Computed values

Pb₂AlGa₃O₈ (P1, no. 1); DFT (LDA) (remark: doubtful); hole eff. mass (directional harmonic avg.): 1.984 mₑ
scandium aluminate (ScAlO₃) (R3c, no. 161); BLYP; theoretical bandgap: 4.76 eV
magnesia (MgO), (001) facet, 12.6 Å film; PBE+D3(BJ); surface energy per unit area: 1.38 J m⁻² [experiment: surface energy = 1.2 J/m² ((001) face, extrapolated to 0 K, cleavage or contact angle)]
ScGa₂N₃ (P3m1, no. 156), neutral lithium at an interstitial site, 48-atom cell; DFT-r2SCAN (remark: doubtful: the moment doesn't fit the electron count, so bands are partly filled on this k-mesh); total magnetization of the cell: 0.875 μB; maximum local spin moment: 0.073 μB
1T-LiTiS2 (P-3m1), As substituting for S, 12.5% As; DFT-PBEsol; electronic density of states near the Fermi level (within about 0.4 eV): 0.418 states/eV per atom
Nb4C3N (P-6m2), W substituting for Nb (next to 6 C), 12.5% W; DFT-r2SCAN; electronic density of states near the Fermi level (within about 0.4 eV): 0.569 states/eV per atom
indium(I) bromide (InBr) (Cmcm, no. 63), sheet, 2 layers; rev-vdW-DF2; VBM depth below vacuum: 4.63 eV
InAl₅N₆ (R3, no. 146), neutral vacancy on the aluminum sublattice (site 2 of 3), 24-atom cell; DFT (LDA); theoretical largest gap near E_F: 1.863 eV; theoretical gap between the highest occupied and lowest unoccupied levels: 0.144 eV
Ni₃Sn₂S₂ (R-3m, no. 166); SevenNet-0 (machine-learned potential); highest zone-center phonon frequency of the computed cell: 418.0 cm-1
PbSiAsSb (R3m), sheet, 1 layer; rev-vdW-DF2; theoretical bandgap: 0.51 eV
V₂TaTiC₄ (P2/c, no. 13); DFT-PBE; electronic density of states near the Fermi level (within about 0.4 eV): 0.427 states/eV per atom
KO₃Cl, (010) film, about 11 Å thick, with Se for the outermost O; PBEsol+D3(BJ); VBM depth below vacuum: 5.93 eV
Zr3HfSe8, Cl substituting for Se (site 2 of 6) in a sheet, 1 in 24; DFT-r2SCAN (remark: doubtful); ΔE_sub: 0.05 eV
CdSiN₂ (R3m, no. 160), (11-20) facet, 7.9 Å film; DFT-PBE; EA: 4.64 eV
TaNbC (P3m1); DFT-PBEsol; unit-cell parameter a: 3.102 angstrom; cell parameter along the c axis: 4.933 angstrom; density: 11.55 g/cc; average nearest-neighbor distance ⟨d_NN⟩: 2.178 angstrom; shortest nearest-neighbor distance: 2.177 angstrom
ordered In₀.₅Al₀.₅N (Pna2₁, no. 33); PET-OMat-S (machine-learned potential); E_f: -0.70 eV per atom
MgCd4HgSe4S2 (Cm); PBE0@PBE; theoretical bandgap: 2.22 eV
CoFe, (100) film, about 8 Å thick, with Pt for the outermost Fe; DFT-PBE; work function Φ: 4.89 eV
MoGeSi (I4mm); SevenNet-l3i5 (machine-learned potential); cell volume per atom: 14.6 Å³/atom
HfZrSnSe6 (P312), sheet, 2 layers; DFT-PBE; EA: 5.69 eV
trigonal tellurium (P3₁21, no. 152), (0001) facet, 9.9 Å film; DFT (LDA); surface energy per unit area: 0.55 J m⁻²
In2GaAlO6 (R3), Pb substituting for Ga, 1 in 4; DFT-PBE (remark: doubtful); total magnetization of the cell: 0.481 μB; maximum local spin moment: 0.118 μB
ordered Ge₀.₂₅Si₀.₇₅O₂ (C2, no. 5); SCAN; theoretical bandgap: 5.48 eV
rutile ruthenium oxide; DFT-PBE; unit-cell parameter a: 4.526 angstrom; cell parameter along the c axis: 3.120 angstrom [experiment: a = 4.51, c = 3.11 Å (tetragonal)]
Al2TeSe, As substituting for Te in a sheet, 1 in 9; DFT-PBE; total magnetization of the cell: 1 μB; maximum local spin moment: 0.177 μB
GaAl₃Sb₂As₂ (Amm2, no. 38); DFT-r2SCAN; density: 4.343 g/cc; average nearest-neighbor distance ⟨d_NN⟩: 2.533 angstrom; unit-cell parameter a: 4.187 angstrom; unit-cell parameter b: 8.378 angstrom; cell parameter along the c axis: 11.86 angstrom; average distance from As to its 4 nearest neighbors: 2.503 angstrom
KLiAu₂S₂ (Amm2, no. 38), (010) facet, 14.7 Å film; DFT-r2SCAN (remark: doubtful: the cells may differ in a second way, such as a distortion that only some of them made, so their differences needn't come from the stated change); EA: 2.87 eV
CdZnSnGeO6 (R3), neutral Ge vacancy, 40-atom cell; DFT-PBE; mean outward relaxation of the nearest neighbours around the defect: 0.544 angstrom; largest displacement magnitude among host-lattice atoms: 0.936 angstrom
B2 NiMn; DFT-PBEsol; cell volume per atom: 11.8 Å³/atom [experiment: volume = 13.23 Å³/atom (diffraction)]
BaThBr6 (Pmma), Sc substituting for Th, 1 in 4; DFT-HSE06; theoretical largest gap near E_F: 3.085 eV; total magnetization of the cell: 1 μB; maximum local spin moment: 0.120 μB
Mg₅Zn₃Se₆Te₂ (P1, no. 1); DFT (LDA); effective mass of electrons: 0.15 mₑ
Si₆Ge₅Sn (P3m1, no. 156), neutral tin self-interstitial, 36-atom cell; DFT-PBE; largest displacement magnitude among host-lattice atoms: 2.341 angstrom